When Bi2S3 (bismuth(III) sulfide) (R-3m, #166) (-0.75% (0001) biaxial strain) is calculated with r2SCAN+D3(BJ), the lattice strain perpendicular to the (0001) planes is 0.798 %.

When ordered In2.5Al0.5N2P (Cm, #8) (ε_[100] = +1.2%, uniaxial) is calculated with GGA-PBE, the unit-cell parameter a is 13.96 angstrom, the unit-cell edge length b is 3.657 angstrom, the c is 8.828 angstrom, the crystallographic density D_x is 5.521 g/cm³, the average nearest-neighbor distance ⟨d_NN⟩ is 2.174 angstrom and the minimum first-shell coordination distance d_min of Al is 1.893 angstrom.

When B27 iron monoboride (non-spin-polarized) is calculated with LDA, the density of states within about 0.2 eV of the Fermi energy is 1.298 states/eV per atom and the total energy with respect to the ferromagnetically initialised solution is 73.15 meV per Fe atom.

When Al5Cu2NiRh2 (C2/m, #12) is calculated with GGA-PBEsol, the unit-cell parameter a is 11.56 angstrom, the unit-cell edge length b is 4.008 angstrom, the c is 6.983 angstrom, the crystallographic density D_x is 6.374 g/cm³, the average nearest-neighbor distance ⟨d_NN⟩ is 2.455 angstrom and the angle β between the conventional lattice vectors a and c is 122.0 °.

When Cd2ZnCl6 (P-3m1) is calculated with PET-MAD-S 1.6+D3(BJ) (machine-learned potential), the VRH shear modulus G is 11.43 GPa, the Hill-averaged Young's modulus is 29.68 GPa, the elastic tensor component C11 is 62.07 GPa, the elastic tensor component C12 is 28.64 GPa, the elastic tensor component C13 is 10.78 GPa and the elastic tensor component C33 is 25.84 GPa.

When 2H delafossite silver indium oxide is calculated with GGA-PBE, the minimum optical phonon frequency ω_min at the Γ point (imaginary modes negative) is 28.34 cm-1.

When NiCoWMn (Fmmm, #69) (+0.75% (001) biaxial strain) is calculated with vdW-DF-cx, the density of states at the Fermi level is 1.315 states/eV per atom.

We ran LDA on RuTiO4 (P-42_1m, #113) (-0.5% (100) biaxial strain) and found that its average volume per atom is 10.1 A^3/atom.

When Li2InPTe (P4/mmm) is calculated with PET-OMat-S (machine-learned potential), the elastic tensor component C44 is 14.20 GPa, the isotropic Poisson ratio (VRH) is 0.325, the longitudinal sound speed in the polycrystalline material is 3.728 km s⁻¹, the transverse sound velocity v_t of the polycrystalline aggregate is 1.900 km s⁻¹ and the Debye temperature from elastic constants is 226.4 K.

When Mn3SrBa2O7 (Pmmm, #47) is calculated with PBE+U, the magnetization M is 1.00 Bohr magnetons per atom.

We ran GGA-PBEsol on B1 chromium mononitride (remark: not the ground state) and found that its elastic tensor component C12 is 94.94 GPa, its elastic tensor component C44 is 60.16 GPa, its largest atomic spin magnetic moment is 1.965 Bohr magnetons, its isotropic Poisson ratio (VRH) is 0.306, its longitudinal sound speed in the polycrystalline material is 7.156 km s⁻¹ and its transverse sound velocity v_t of the polycrystalline aggregate is 3.780 km s⁻¹. When it is measured, the ordered moment is 2.4 μB (for Cr, in the orthorhombic phase below the Néel point, by neutron diffraction). When CrN (Fm-3m) is measured, the Poisson's ratio is 0.22 (film).

When Co3Ir (Pmm2, #25) is calculated with GGA-PBEsol, the unit-cell parameter a is 2.575 angstrom, the unit-cell edge length b is 4.068 angstrom, the c is 4.373 angstrom, the crystallographic density D_x is 13.38 g/cm³ and the average nearest-neighbor distance ⟨d_NN⟩ is 2.490 angstrom.

We ran GGA-PBEsol on rutile HfO2 (P42/mnm) (+3% uniaxial strain along [110], other dimensions held) and found that its average electron effective mass is 0.72 m_0.

We ran optB86b-vdW on TiNbCSn (P3m1, #156) (0.5 GPa) (remark: doubtful) and found that its density of states within about 0.2 eV of the Fermi energy is 0.718 states/eV per atom.

When Pd4BC (I422) (on the lattice of Ni4BC) is calculated with WC, the density of states within about 0.2 eV of the Fermi energy is 0.294 states/eV per atom.

When GeSb2Te4 (GST124) (I-4m2, #119) is calculated with LDA (VWN) (remark: doubtful: it includes the strain energy of another functional's geometry), the relative energy vs. the R-3m polymorph is 12.62 meV/atom.

When La2CoNi2 (Cmce) is calculated with GGA-PBE, the E_form is -0.24 eV per atom.

We ran GGA-PBEsol on WSiC2 (P3m1, #156) and found that its average volume per atom is 11.5 A^3/atom.

When ZnSnN2 (zinc tin nitride) (Pca2_1, #29) is calculated with rev-vdW-DF2, the theoretical energy gap is 0.00 eV.

We ran GGA-PBE on RuMo (P-6m2, #187) (+2.4% (0001) biaxial strain) and found that its average volume per atom is 15.2 A^3/atom.

We ran PBE+U on Cr8KO13 (R-3, #148) and found that its average volume per atom is 11.3 A^3/atom.

When an isolated sheet of ordered W0.5Mo0.5Te2 (biaxially strained in plane by +1%) is calculated with GGA-PBEsol, the theoretical minimum direct band gap is 1.097 eV.

When Heusler SnCuNi2 (ε_[111] = +2.4%, uniaxial) is calculated with PET-MAD-S 1.6 (machine-learned potential), the E_strained − E_unstrained is 4.726 meV/atom and the uniaxial tensile stress (negative in compression) is 4.627 GPa.

When In4Pd2Gd5 (Pbam, #55) is calculated with PBE+U, the magnetization M is 3.37 Bohr magnetons per atom.

When ZnSn3O4 (I4mm) (+2% uniaxial strain along [001]) is calculated with r2SCAN+D3(BJ), the average electron effective mass is 0.36 m_0.

We ran GGA-PBE on WNb (Pm-3m) (at 4 GPa) and found that its average volume per atom is 16.7 A^3/atom.

We ran GGA-PBE on Al2CaSi2 (P-3m1, #164) (+3% biaxial strain in (0001), no Poisson relaxation) (remark: without LO-TO splitting) and found that its maximum zone-center phonon frequency (no LO-TO splitting) is 337 cm-1.

When ordered Sn0.25Ge0.75Se0.5S0.5 (Pm, #6) (+3% biaxial strain in (001), no Poisson relaxation) is calculated with HSE06@PBE, the theoretical minimum direct band gap is 1.633 eV.

We ran r²SCAN on Cs2TeBrF6 (Fm-3m) and found that its E_form is -2.26 eV per atom.

We ran WC on Cd (Fm-3m) and found that its density of states within about 0.2 eV of the Fermi energy is 0.350 states/eV per atom, its elastic tensor component C11 is 91.77 GPa, its elastic tensor component C12 is 48.85 GPa and its elastic tensor component C44 is -1.14 GPa.

When ordered Si0.5Ge0.5 (P-6m2, #187) is calculated with GGA-PBEsol, the theoretical minimum direct band gap is 0.431 eV.

We ran WC on orthorhombic tridymite (silicon dioxide) (C222_1, #20) and found that its theoretical minimum direct band gap is 5.839 eV. As measured, SiO2 (P42/mnm) has an optical gap of 8.75 eV (single crystal, 290 K, optical absorption threshold).